DFT-PBEsol run on Fe₂AsCl, two-dimensional crystal, -0.8% uniaxial strain along a shortest lattice vector finished: average nearest-neighbor distance ⟨d_NN⟩ = 2.404 Å, height difference Δz between the highest and lowest atoms = 3.413 Å, shortest bond length from Fe to its first coordination sphere = 2.402 Å, longest Fe–neighbour distance in the first coordination sphere = 2.413 Å, lateral strain ε_lat (in-plane) = 0.949 %
MACE-MPA-0 (machine-learned potential) run on tetragonal MgGeSi₂P₄ (I4̄, tetragonal) finished: volume per atom = 21.5 A^3/atom
DFT-PBEsol run on B2 RuAl (Pm-3m), +0.5% biaxial strain in the (111) plane finished: calculated band gap E_g = 0.00 eV [observed: unstrained RuAl (Pm-3m): band gap = 0 eV (metallic, no gap)]
MEAM (force field) run on hcp Ir (P63/mmc), at 5 GPa finished: wavenumber of the lowest-lying optical phonon at the Brillouin zone centre (negative if imaginary) = 146.8 cm-1